{"compound": "cadmium cyanamide", "space_group": "I-42d", "system": "on the lattice of ZnCN2", "method": "DD-RSH-CAM", "remark": "doubtful: a control may not isolate what it is meant to, or may not be quite as described", "calculated smallest direct gap [eV]": 4.771}
{"compound": "CsTlTiCl5Br", "space_group": "Imm2", "method": "r2SCANh", "calculated smallest direct gap [eV]": 2.901}
{"compound": "Ca2HgZn3O6", "space_group": "P3m1", "method": "HSE06", "calculated smallest direct gap [eV]": 1.336, "direction-averaged hole mass m_h (harmonic mean) [mₑ]": 1.052}
{"compound": "ZnSiSO2", "space_group": "Pmc21", "system": "at 4 GPa", "method": "HISS", "calculated smallest direct gap [eV]": 3.978}
{"compound": "Rb2LiIrF6", "space_group": "Fm-3m", "method": "ωB97X", "calculated smallest direct gap [eV]": 10.10}
{"compound": "CdIn2SiO6", "space_group": "R-3", "method": "sX-LDA", "calculated smallest direct gap [eV]": 2.910}
{"compound": "Sr2SnI6", "space_group": "C2/m", "system": "+3% biaxial strain in the (001) plane, other dimensions held", "method": "HSE06+D3(BJ)", "calculated smallest direct gap [eV]": 3.133, "E_strain [meV per atom]": 7.801, "mean in-plane normal stress in the tension-positive convention [GPa]": 0.905}
{"compound": "KSr2O6I", "space_group": "R-3", "system": "-0.75% biaxial strain in the (11-20) plane", "method": "DD-RSH-CAM", "calculated smallest direct gap [eV]": 7.535}
{"compound": "YAlO3", "space_group": "Imma", "system": "-3% uniaxial strain along [100], other dimensions held", "method": "DD-r2SCANH+SOC", "calculated smallest direct gap [eV]": 7.248}
{"compound": "SrLa2S2F4", "space_group": "I4/mmm", "method": "GW (G₀W₀@HSE06)", "calculated smallest direct gap [eV]": 3.633}
{"compound": "Mg3ZnO4", "space_group": "C2/m", "method": "r²SCAN", "calculated smallest direct gap [eV]": 4.523}
{"compound": "AlB2N3", "space_group": "Cm", "system": "at 10 GPa", "method": "RS-DDH", "calculated smallest direct gap [eV]": 4.919}
{"compound": "Bi4S3SeTe2", "space_group": "R3m", "method": "HISS", "calculated smallest direct gap [eV]": 0.722}
{"compound": "Li7TaO6", "space_group": "R3", "system": "+2.4% uniaxial strain along [0001]", "method": "HSE06", "calculated smallest direct gap [eV]": 6.299}
{"compound": "LiYS2", "space_group": "P-3m1", "method": "r²SCAN", "calculated smallest direct gap [eV]": 2.961}
{"compound": "In2Ga3AsP4", "space_group": "R3m", "method": "PBE0", "calculated smallest direct gap [eV]": 1.700}
{"compound": "Li2BaP2", "space_group": "I4/mmm", "method": "MN15", "calculated smallest direct gap [eV]": 2.235}
{"compound": "BAl4As5", "space_group": "I-4", "method": "DD-RSH-CAM", "calculated smallest direct gap [eV]": 2.545}
{"compound": "Sc2InAlN4", "space_group": "Pm", "system": "+2% uniaxial strain along [010], other dimensions held", "method": "mBJ", "calculated smallest direct gap [eV]": 3.076}
{"compound": "cassiterite (tin dioxide)", "method": "HSE06", "calculated smallest direct gap [eV]": 2.927, "total-energy difference E − E_Cc [meV per atom]": -380.4, "observed": "band gap = 3.6 eV (300 K, optical)"}
{"compound": "Li2YInSeS3", "space_group": "Pm", "method": "HSE06", "calculated smallest direct gap [eV]": 2.092}
{"compound": "CsRbTe", "space_group": "P42/mmc", "method": "PBEsol", "calculated smallest direct gap [eV]": 1.823}
{"compound": "wolframite indium tantalate", "method": "DD-r2SCANH", "calculated smallest direct gap [eV]": 6.381}
{"compound": "Ag2CdI4", "space_group": "I-42m", "method": "HSE06", "calculated smallest direct gap [eV]": 2.966}